Simulation summary

At the HSE06 level, a 2D form of MoSnSe<sub>4</sub> shows a computed band gap of 0.00 eV. According to PBEsol, trigonal SnSi<sub>5</sub>C<sub>6</sub> (P3m1, trigonal) has a computed smallest direct gap of 2.357 eV. At the PBE level, monoclinic Ni<sub>2</sub>GeSi (P2<sub>1</sub>/c, monoclinic) shows a density of states within about 0.4 eV of the Fermi level of 0.329 states/eV per atom. In the lab, unstrained HfO2 (phase not stated) shows a static permittivity of 25 (bulk value). At the PBEsol level, rutile hafnium(IV) oxide ([100] axis strained uniaxially by +3.6%) (remark: doubtful) shows a static dielectric constant of 27.0. According to MACE-MPA-0 (machine-learned potential), MnVN2 (R-3m) (-2% uniaxial strain along [11-20]) has a volume of 8.3 Å³/atom. At the LDA level, hexagonal InVTe<sub>4</sub> (P-6m2, hexagonal) (antiferromagnetic order between adjacent (10-10) planes) shows a magnetic moment of 0.00 μB/atom. At the r2SCAN+D3(BJ) level, rhombohedral Sn<sub>2</sub>O<sub>3</sub>H<sub>2</sub> (R-3, rhombohedral) (remark: doubtful: the cells may differ in a second way, such as a distortion that only some of them made, so their differences needn't come from the stated change) shows a mean distance from the Sn site to its 4 nearest neighbours of 1.916 Å. According to GFN1-xTB (tight binding), In4BP5 (Cm) has a lowest optical phonon at the zone centre (negative if imaginary) of -168.2 cm⁻¹. According to MACE-MPA-0+D3(BJ) (machine-learned potential), CuPt-ordered Ga<sub>2</sub>PAs (R3m, rhombohedral) ([11-20] axis strained uniaxially by +0.5%) has a lowest optical phonon at the zone centre (negative if imaginary) of 72.11 cm⁻¹. According to revPBE, Ti2MoIrSi4 (Pm) (remark: doubtful: the average over energy may be far from the value at the Fermi level itself, and can even change the other way) has a density of states within about 0.2 eV of the Fermi level of 0.543 states/eV per atom. Experiment gives unstrained CeO2 (Fm-3m) a volume of 13.18 Å³/atom (298 K, diffraction). According to PBEsol, ceria (ceric oxide) (Fm-3m, cubic) ((001)-plane biaxial strain: -0.5%) has a volume of 13.0 Å³/atom. At the PBE0@PBE level, tetragonal Rb<sub>3</sub>K<sub>3</sub>Au<sub>2</sub>O<sub>2</sub> (P-4m2, tetragonal) (remark: doubtful: the step to a band edge, which was taken from another method's bands, may not hold here) shows a computed band gap of 2.25 eV. According to PBEsol, orthorhombic PdPb<sub>4</sub> (Ccce, orthorhombic) ([010] axis strained uniaxially by -0.5%) has a uniaxial stress, positive in tension of -0.126 GPa. According to LDA, monoclinic AuInSn (Cm, monoclinic) has a density of states within about 0.2 eV of the Fermi level of 0.325 states/eV per atom. According to PBE, orthorhombic Li<sub>2</sub>In<sub>2</sub>Sn<sub>2</sub>Sb<sub>3</sub>As (Fmm2, orthorhombic) has a density of states within about 0.2 eV of the Fermi level of 0.358 states/eV per atom. At the PBE level, orthorhombic OsTeSe (Pmn2<sub>1</sub>, orthorhombic) shows a volume of 21.8 Å³/atom.